When AlScMg3N4 [Pnnm] is calculated with r2SCAN, the heat of formation is -1.05 eV atom⁻¹.

When K4TiSiF12 [P-3m1] is calculated with r2SCAN, the total magnetic moment per atom is 0.00 μ_B/atom.

We ran PBEsol+DMFT at 600 K with a fixed double counting, paramagnetic on Ga3Ni2Co11 [R-3m] (double counting: fixed, bands: pbesol, kelvin: 600) and found that its energy gap from paramagnetic DMFT is 0.0 eV, its maximum persistent local moment μ_loc (one Cartesian component, paramagnetic DMFT) is 1.63 Bohr magnetons and its largest DMFT instantaneous local moment m_inst along the spin quantisation axis is 1.87 Bohr magnetons.

We ran HSE06 on In2Ca2SrN4 [P21/m] and found that its largest site-resolved magnetic moment is 0.28 Bohr magnetons and its saturation magnetization is 0.00 T.

We ran r2SCAN+rVV10 on Bi2PtO6 [P212121] (no spin) and found that its D_calc is 9.47 g/cm³, its atomisation energy per atom is 4.16 eV atom⁻¹ and its total density of states (TDOS) at EF is 0.027 per eV per atom.

We ran r2SCAN on Al3InO6 [R3] and found that its D_calc is 5.14 g/cm³, its ΔE vs. competing phases is 62 meV/atom and its atomisation energy per atom is 5.90 eV atom⁻¹.

We ran r2SCAN+rVV10 on BiAuCa [P63/mmc] and found that its cell volume per atom is 26.7 A^3/atom. In experiments on BiAuCa (F-43m), the volume is 26.80 Å³/atom (diffraction).

When ThScZrP2ON [R3m] is calculated with r2SCAN, the calculated bandgap is 0.68 eV.